## PtSnO₄ [I4₁md]
r2SCAN meta-GGA results
remark: without LO-TO splitting
highest zone-center phonon: 787 cm⁻¹

## FeMo3S4 [P-1]
r2SCAN meta-GGA results
remark: without LO-TO splitting
highest zone-center phonon: 406 cm⁻¹

## BaSr₂CaSb₂O [I4mm]
r2SCAN+rVV10 results
remark: without LO-TO splitting
highest zone-center phonon: 302 cm⁻¹

## A15 V₃Rh
r2SCAN meta-GGA results
remark: without LO-TO splitting
highest zone-center phonon: 337 cm⁻¹

## NdMnSbO [P4/nmm]
r2SCAN meta-GGA results
remark: without LO-TO splitting
highest zone-center phonon: 439 cm⁻¹

## CaCuF₅ [C2/c]
r2SCAN meta-GGA results
remark: without LO-TO splitting
highest zone-center phonon: 584 cm⁻¹

## Na2Cu2Si4O11 [P-1]
r2SCAN meta-GGA results
remark: without LO-TO splitting
highest zone-center phonon: 1181 cm⁻¹

## KAg₂NbSe₄ [Ama2]
r2SCAN+rVV10 results
remark: has imaginary modes; without LO-TO splitting
highest zone-center phonon: 316 cm⁻¹

## YGaIrO₆ [P3̄1c]
r2SCAN meta-GGA results
remark: without LO-TO splitting
highest zone-center phonon: 744 cm⁻¹

## LiSrN [P4₂/mmc]
r2SCAN meta-GGA results
remark: without LO-TO splitting
highest zone-center phonon: 609 cm⁻¹

## Ag₃In(PO₄)₂ [C2/m]
r2SCAN meta-GGA results
remark: has imaginary modes; without LO-TO splitting
highest zone-center phonon: 1087 cm⁻¹

## CoAs₂O₆ [P3̄1m]
PBEsol+U results
remark: without LO-TO splitting
highest zone-center phonon: 710 cm⁻¹

## K₃Bi₃HfSe₈ [R3̄m]
r2SCAN+rVV10 results
remark: without LO-TO splitting
highest zone-center phonon: 181 cm⁻¹

## CaSn(AsO4)2 [C2/m]
r2SCAN meta-GGA results
remark: has imaginary modes; without LO-TO splitting
highest zone-center phonon: 946 cm⁻¹

## Cr₃B₇O₁₃Cl [F4̄3c]
r2SCAN+U results
remark: without LO-TO splitting
highest zone-center phonon: 1249 cm⁻¹

## Fr2PdCl5 [P4/mmm]
r2SCAN+rVV10 results
remark: without LO-TO splitting
highest zone-center phonon: 315 cm⁻¹

## MnGe₂O₆ [P4₂/mnm]
r2SCAN+U results
remark: without LO-TO splitting
highest zone-center phonon: 830 cm⁻¹

## Zn₂GeSe₄ [I4̄2m]
r2SCAN meta-GGA results
remark: without LO-TO splitting
highest zone-center phonon: 277 cm⁻¹

## Ga₂NpF₆ [P3̄m1]
r2SCAN+rVV10 results
remark: has imaginary modes; without LO-TO splitting
highest zone-center phonon: 532 cm⁻¹

## PN₂H [P2₁2₁2₁]
r2SCAN meta-GGA results
remark: without LO-TO splitting
highest zone-center phonon: 3420 cm⁻¹

## MgAl₃SiO₆(BO₃) [Pnma]
r2SCAN meta-GGA results
remark: without LO-TO splitting
highest zone-center phonon: 1469 cm⁻¹

## Sm₂Cu(SO₄)₂(TeO₃)₂ [P1̄]
r2SCAN meta-GGA results
remark: without LO-TO splitting
highest zone-center phonon: 1190 cm⁻¹

## C₄H₈Br₂CdN₈ [P2₁/c]
r2SCAN+rVV10 results
remark: without LO-TO splitting
highest zone-center phonon: 3612 cm⁻¹

## InGaHfF6 [C2]
r2SCAN meta-GGA results
remark: has imaginary modes; without LO-TO splitting
highest zone-center phonon: 583 cm⁻¹

## PtSe2 [R-3m]
r2SCAN+rVV10 results
remark: without LO-TO splitting
highest zone-center phonon: 235 cm⁻¹

## Cu₂InGaSe₄ [I4̄]
r2SCAN meta-GGA results
remark: without LO-TO splitting
highest zone-center phonon: 232 cm⁻¹

## SrGa₂Te₄ [Cccm]
r2SCAN+rVV10 results
remark: without LO-TO splitting
highest zone-center phonon: 240 cm⁻¹

## TlZnPO₄ [P2₁]
r2SCAN meta-GGA results
remark: without LO-TO splitting
highest zone-center phonon: 1094 cm⁻¹

## La2CoGeO6 [P21/c]
r2SCAN+U results
remark: without LO-TO splitting
highest zone-center phonon: 693 cm⁻¹

## ZnS [P3m1]
r2SCAN meta-GGA results
remark: without LO-TO splitting
highest zone-center phonon: 342 cm⁻¹
measured: ZnS (F-43m): highest zone-centre phonon 277 cm⁻¹ (Raman scattering at room temperature)

## Ca2MnNb2O8 [C2/c]
r2SCAN+U results
remark: without LO-TO splitting
highest zone-center phonon: 792 cm⁻¹

## C₁₃H₁₄Cl₂CoN₂ [Imm2]
r2SCAN+rVV10 results
remark: without LO-TO splitting
highest zone-center phonon: 3450 cm⁻¹